{"compound": "BaCu4As2", "space_group": "R-3m", "system": "(10-11)-oriented surface", "method": "GGA-PBEsol", "γ_surf [J m-2]": 0.81}
{"compound": "Bi2In3GaS9", "space_group": "P21/m", "system": "spin-paired calculation", "method": "r²SCAN+rVV10", "bulk modulus K [GPa]": 34}
{"compound": "Cu8Nb8O23", "space_group": "Pm", "system": "spin-paired calculation", "method": "r²SCAN", "enthalpy of formation [eV per atom]": -2.08}
{"compound": "Sr23LuSn4O32", "space_group": "Cmmm", "method": "r²SCANh", "density ρ [g/cm3]": 5.13, "decomposition energy (negative if stable) [meV per atom]": 63}
{"compound": "AgGa5Se8", "space_group": "P-42m", "method": "r²SCAN+rVV10", "density ρ [g/cm3]": 5.28, "decomposition energy (negative if stable) [meV per atom]": 6, "cohesive energy (E_coh) [eV per atom]": 3.49}
{"compound": "MgRu2Si", "space_group": "Cmcm", "system": "(010)-oriented surface", "method": "the study of adsorption in HSE06 (starting from r²SCAN's structures)", "CO adsorption energy (HSE06) [eV]": -2.211}
{"compound": "beta-V2N", "space_group": "P-31m", "system": "dilute Ti solute", "method": "r²SCAN", "heat of solution of titanium on the vanadium sublattice [eV]": -1.13, "heat of solution of titanium on the vanadium sublattice at the solubility limit [eV]": 0.20, "ΔV per Ti-for-V substitution [Å³]": 2.3, "Ti–vacancy binding energy for Ti on the V site [eV]": -0.04}
{"compound": "Ga24ZrSi7C8N24", "space_group": "Cm", "method": "r²SCANh", "enthalpy of formation [eV per atom]": -0.60}
{"compound": "KPdGa2Ge", "space_group": "C2221", "method": "r²SCAN+rVV10", "volume per atom [A^3/atom]": 20.2}
{"compound": "CuHg2InSe4", "space_group": "I-42m", "system": "(102)-oriented surface", "method": "r²SCAN+rVV10", "γ_surf [J m-2]": 0.44}
{"compound": "rock-salt DyBi", "system": "(100)-oriented surface", "method": "r²SCAN+rVV10", "workfunction [eV]": 4.04}
{"compound": "ordered ZnSn0.5Ge0.5P2", "space_group": "I-4", "system": "P-site vacancy (V_P)", "method": "the study of a defect in DD-RSH-CAM (with r²SCAN's lattice and size correction)", "defect acceptor level above the VBM (DD-RSH-CAM) [eV]": 0.99, "energy distance from the anion vacancy's deepest charge transition level to the closer band edge with the DD-RSH-CAM hybrid functional [eV]": 0.99, "depth of the defect donor level below the conduction band edge (DD-RSH-CAM functional) [eV]": 1.45}
{"compound": "K2SrCdSb2", "space_group": "Pmc21", "system": "start: r²SCAN", "method": "GW (G0W0 from r²SCAN)", "calculated band gap [eV]": 1.06}
{"compound": "CO", "space_group": "Pnma", "system": "(001) surface", "method": "r²SCAN+rVV10", "γ_surf [J m-2]": 0.06}
{"compound": "rock-salt ScSe", "space_group": "Fm-3m", "system": "(001)-oriented surface", "method": "r²SCAN", "γ_surf [J m-2]": 0.44}
{"compound": "Hf3Os", "space_group": "Immm", "method": "r²SCAN", "net spin moment [μB per atom]": 0.00}
{"compound": "α-As4S4", "system": "interstitial As (As_i)", "method": "r²SCAN+rVV10, against HSE06's band edges", "defect donor level below the conduction band edge [eV]": 1.61, "acceptor level position above Ev [eV]": 1.10, "ionization energy of the deepest defect level, measured from the nearer band edge [eV]": 1.10}
{"compound": "FeSn4", "space_group": "Cmme", "method": "r²SCAN", "volume per atom [A^3/atom]": 25.0}
{"compound": "Zr5N4", "space_group": "I4/m", "system": "spin-paired calculation", "method": "r²SCAN", "enthalpy of formation [eV per atom]": -1.76}
{"compound": "Ga2Se3", "space_group": "P61", "expt.": "Ga2Se3 (phase not stated): cohesive energy 3.37 eV per atom (heats of formation)", "method": "r²SCAN", "density ρ [g/cm3]": 4.92, "decomposition energy (negative if stable) [meV per atom]": -16, "cohesive energy (E_coh) [eV per atom]": 3.35}
{"compound": "Sc2PtSi", "space_group": "Amm2", "system": "(001)-oriented surface", "method": "r²SCAN", "remark": "on the first side of (001), S next to Sc, H to Sc and Si", "kinetic barrier to dissociation of surface-bound H2S with the r2SCAN meta-GGA [eV]": 0.06, "EFS(H2S dissociation, adjacent fragments, r²SCAN) [eV]": -1.66, "DFT-r2SCAN transition-state energy for bond cleavage in H2S [eV]": -0.56}
{"compound": "SrNb8O14", "space_group": "Pbam", "method": "r²SCAN", "density ρ [g/cm3]": 6.19, "decomposition energy (negative if stable) [meV per atom]": -29, "cohesive energy (E_coh) [eV per atom]": 6.81}
{"compound": "Ac2Ir", "space_group": "Pnma", "system": "(101)-oriented surface", "method": "r²SCAN", "γ_surf [J m-2]": 0.49}
{"compound": "Ti3Cu4", "space_group": "I4/mmm", "expt.": "formation enthalpy -0.1 eV/atom (calorimetry)", "method": "r²SCAN", "enthalpy of formation [eV per atom]": -0.14}
{"compound": "Ca5Al2Sb6", "space_group": "Pbam", "system": "(041)-oriented surface", "method": "r²SCAN", "ΔE_ads of undissociated CH4 at the r²SCAN level [eV]": -0.21}
{"compound": "Ca7MnRu16O48", "space_group": "P-31m", "method": "r²SCAN", "bulk modulus K [GPa]": 110}
{"compound": "Lu3Ga5O12 garnet", "expt.": "optical gap 5.53 eV (295 K, absorption onset)", "method": "HSE", "calculated minimum direct energy gap [eV]": 5.19, "calculated fundamental gap including spin–orbit effects [eV]": 5.18, "density ρ [g/cm3]": 7.81, "decomposition energy (negative if stable) [meV per atom]": -25}
{"compound": "Zr5Sb4", "space_group": "I4/m", "method": "r²SCAN", "calculated band gap [eV]": 0.00}
{"compound": "double perovskite Sr2FeWO6", "system": "(010)-oriented surface", "method": "r²SCAN+U", "adsorption energy of H2O at a cation site [eV]": -0.96, "adsorption energy of CO at a cation site [eV]": -0.31, "CO adsorption energy minus H2O adsorption energy on a metal/metalloid cation [eV]": 0.65}
{"compound": "Bi2SnS4", "space_group": "R-3m", "system": "neutral S-site vacancy (V_S)", "method": "HSE06+D3", "total magnetic moment change ΔM upon vacancy formation [μ_B]": 0.00}
{"compound": "HgInGaS4", "space_group": "I-4", "method": "r²SCAN", "net spin moment [μB per atom]": 0.00}
{"compound": "GeSi7", "space_group": "R3m", "method": "r²SCAN", "remark": "no self-trapped carrier was found", "energy gain upon hole self-trapping [eV]": 0.00}